TlBr2 [Pnna] / HSE06+D3 / formation energy -0.7 eV atom⁻¹
InAlP2 [P-4m2] / HSE06 / theoretical VBM–CBM gap 2.3 eV [experimental value: Al0.5In0.5P (alloy, F-43m): smallest direct gap 2.69 eV (film, 5 K)]
(20-21) wurtzite MgTe surface [P63mc] / r2SCAN+rVV10 (remark: perhaps lowered by a distortion) / surface energy σ 0.6 J/m²
Li2ZnF4 [Imma] / r²SCAN / ρ 3.58 g/cc / energy relative to the most stable decomposition products 11 meV per atom / cohesive energy 4.06 eV atom⁻¹
MgVF5 [C2/c] / r²SCAN / ρ 3.31 g/cc / energy relative to the most stable decomposition products 41 meV per atom / cohesive energy 5.01 eV atom⁻¹
HgZnTe2 [P-4m2] / r2SCAN+rVV10 / shear modulus 18 GPa / Young's modulus 48 GPa
(101) SrPtIn surface [Pnma] / r²SCAN / electron work function 2.6 eV
Sc4Ga4O11 [P1] / strained cells' stresses (r2SCAN) / longitudinal modulus CL as entered in AMSET 231 GPa
Sr2SnO4 [Pbam], temperature: 300 / r²SCAN / r2SCAN Boltzmann-transport lattice thermal conductivity κl along the best-conducting direction at room temperature 11.93 W/mK / κL (avg., isotopically pure, 300 K, r2SCAN-BTE) 9.08 W/mK / 4-phonon to total scattering rate ratio for heat-carrying modes (phonon BTE, r2SCAN, 300 K) 4.7 % / MFP below which phonons contribute 50% of κ_lat at room temperature (r²SCAN, BTE) 55.6 nm / aa component of the lattice thermal conductivity tensor at room temperature (BTE with r2SCAN force constants) 6.86 W/mK / κ_lat,b (300 K, BTE, r2SCAN) 8.28 W/mK
Cs2ScInF6 [Fm-3m] / r2SCAN+rVV10 / volume 20 Å³ per atom
Ba2CaOsO6 [Fm-3m] / r²SCAN / theoretical VBM–CBM gap 0.0 eV
Hf3NbN4 [R-3m] / r²SCAN / volume 11 Å³ per atom
Y2HfO5 [Cmcm] / Boltzmann equation in r2SCAN / relative coherence contribution to the lattice thermal conductivity at room temperature (BTE, r2SCAN) 3.36 % / κph anisotropy ratio (max/min, 300 K, r2SCAN-BTE) 1.60 / lowest directional κL at room temperature (r2SCAN, phonon BTE) 7.32 W/mK / mean phonon Γ/ω at room temperature (r2SCAN BTE) 1.70 % / orientation-averaged phonon thermal conductivity at room temperature from r²SCAN Boltzmann transport calculations 10.11 W/mK / r2SCAN orientationally averaged lattice thermal conductivity κ_lat for 20 nm grains at room temperature 3.77 W/mK
Tm2Mn3Ge5 [P4/mnc] / r²SCAN / volume 17 Å³ per atom
Sn2As2Te5 [P-3m1] / r2SCAN+rVV10 / volume 29 Å³ per atom
VCoSi [Pnma] / r²SCAN / maximum on-site magnetic moment 1.05 μB / magnetic polarization J 0.00 T / energy change from FM to the most stable non-FM ordering -29 meV per magnetic atom
TaRu2 [Pnma] / Eliashberg theory (on r2SCAN's linear response, with PBEsol's spin-orbit correction) / Sommerfeld coefficient γ (r2SCAN, SOC-corrected where applicable) 6.46 mJ/(mol K²) / superconducting transition temperature from anisotropic Eliashberg theory in r2SCAN, including any correction for spin-orbit coupling 0.7 K / λep 0.44 / isotropic Migdal–Eliashberg critical temperature 0.6 K / intrinsic London penetration depth from r²SCAN, with any correction for spin-orbit coupling 68 nm / ξ0 (clean limit, r2SCAN + any SOC correction) 516 nm
SnV2O6 [C2/m] / r2SCAN+U / ρ 5.57 g/cc / energy relative to the most stable decomposition products 44 meV per atom
HfNbO4 [I41md] / Boltzmann equation in the hybrid HSE06 / wave-like tunneling fraction of κL at room temperature from the Boltzmann transport equation with HSE06 5.13 % / mean relative phonon linewidth at room temperature (BTE, HSE06) 1.94 %
Ba2NiGa [R3m] / GGA-PBEsol / formation energy -0.3 eV atom⁻¹
Zn2GeS4 [I-42m] / HSE06 / min[E_CB2(k) − E_CB1(k)] for k near the CBM (HSE06, up to 5 eV) 0.72 eV / averaged effective mass of the heavier carrier type with the HSE06 hybrid functional 1.12 m₀
Li2ZnGeO4 [Pc] / r2SCAN+rVV10 / aa component of the lattice thermal conductivity tensor at room temperature (BTE with r2SCAN force constants) 15.61 W/mK / κ_lat,b (300 K, BTE, r2SCAN) 13.51 W/mK / c-axis lattice thermal conductivity at room temperature from the Boltzmann transport equation with r2SCAN 13.88 W/mK / MFP below which phonons contribute 50% of κ_lat at room temperature (r²SCAN, BTE) 114.3 nm / κL (avg., isotopically pure, 300 K, r2SCAN-BTE) 14.66 W/mK / 4-phonon to total scattering rate ratio for heat-carrying modes (phonon BTE, r2SCAN, 300 K) 4.6 %
CaZn2O3 [Cmc21] / r²SCAN / theoretical minimum vertical gap between the valence and conduction bands 2.27 eV
Tm2Te3 [Fddd] / HSE06 (remark: 4f levels left out) / theoretical VBM–CBM gap 1.2 eV